Calculated properties

DFT-PBEsol gives Al3In4P6Sb (Cm, monoclinic) (applied [001]–[010] shear of +4.5%) a calculated VBM–CBM gap of 0.93 eV. SCAN predicts that Cu2Ni (P-3m1, trigonal) (under uniaxial strain of +1.5% in the [11-20] direction) has a calculated VBM–CBM gap of 0.00 eV. DFT-HSE06 predicts that beta-MoGe2 (I4/mmm) (+3% shear strain between [001] and [100]) has a calculated VBM–CBM gap of 0.00 eV. When unstrained MoGe2 (phase not stated) is measured, the band gap is 0 eV (metallic, no gap). DD-r²SCANH predicts that wurtzite GaN (P6_3mc, hexagonal) (ε_biax = +2% in the (11-20) plane) has a calculated VBM–CBM gap of 3.29 eV. As measured, unstrained GaN (2H, P63mc) has a band gap of 3.39 eV (direct). r²SCAN+SOC predicts that RuW2NbC4 (Cmm2, orthorhombic) has a calculated VBM–CBM gap of 0.00 eV. optPBE-vdW gives SnLa2MgO6 (R-3, rhombohedral) (+2.4% strain along [0001], no Poisson relaxation) a calculated VBM–CBM gap of 3.82 eV. DFT-PBEsol predicts that RuV3 (Cmcm, orthorhombic) has a calculated VBM–CBM gap of 0.00 eV. HSE03 gives Sc3AsS2Se4 (Cm, monoclinic) (under uniaxial strain of +2.25% in the [010] direction) a calculated VBM–CBM gap of 1.32 eV. PBE0+SOC predicts that Cd2Hg3S5 (R3m) has a calculated VBM–CBM gap of 1.54 eV. GW (G0W0@r²SCAN) predicts that Ga2TeSe (P-6m2) (+2.4% uniaxial strain along [11-20]) has a calculated VBM–CBM gap of 1.07 eV. When GaTe0.5Se0.5 (alloy, monoclinic, C2/m) is measured, the band gap is 1.8 eV (nanostructure, photoluminescence). DFT-HSE06 gives CaKCO3F (P-6m2, hexagonal) a calculated VBM–CBM gap of 6.10 eV. DFT-PBEsol predicts that zinc-blende CdSe (F-43m, cubic) has a calculated VBM–CBM gap of 0.48 eV. Experimentally, CdSe (F-43m) has a band gap of 1.7 eV (sphalerite, 300 K, direct). mBJ gives AlBP2 (P3m1, trigonal) (+2% strain along [11-20], no Poisson relaxation) a calculated VBM–CBM gap of 1.18 eV. DFT-HSE06 predicts that CoFeTa4 (I422, tetragonal) (applied [110]–[001] shear of +1.5%) has a calculated VBM–CBM gap of 0.00 eV. DFT-PBEsol gives delafossite CuAlO2 (R-3m) a calculated VBM–CBM gap of 1.94 eV. SCAN predicts that PbSnGe3Si3 (Pm, monoclinic) has a calculated VBM–CBM gap of 0.00 eV. DFT-r2SCAN gives WIr3 (Pm-3m) a calculated VBM–CBM gap of 0.00 eV. DFT-HSE06 predicts that ordered Mg0.5Zn0.5S (R3m, rhombohedral) (ε_biax = -4.5% in the (0001) plane) has a calculated VBM–CBM gap of 3.71 eV. HSE12s predicts that PbGeSi4 (P3m1) has a calculated VBM–CBM gap of 0.00 eV. MGGAC gives 15R-SiC (under uniaxial strain of -1.6% in the [11-20] direction) a calculated VBM–CBM gap of 2.55 eV. In experiments on unstrained SiC (15R, R3m), the band gap is 3.0 eV (indirect). HISS+SOC predicts that Pt3Al (Pm-3m) (-1.6% biaxial strain in the (110) plane) has a calculated VBM–CBM gap of 0.00 eV. HISS gives V5Mo (P-3m1) (+2.4% biaxial strain in the (0001) plane, other dimensions held) (remark: doubtful: it relaxed to a cell whose proportions differ from the given one's by over 8%) a calculated VBM–CBM gap of 0.00 eV. DFT-HSE06 predicts that Pt5TiP (P4/mmm, tetragonal) (applied [110]–[001] shear of +0.75%) has a calculated VBM–CBM gap of 0.00 eV. DFT-HSE06 predicts that Hg2MgSe3 (P6_3mc, hexagonal) has a calculated VBM–CBM gap of 0.67 eV.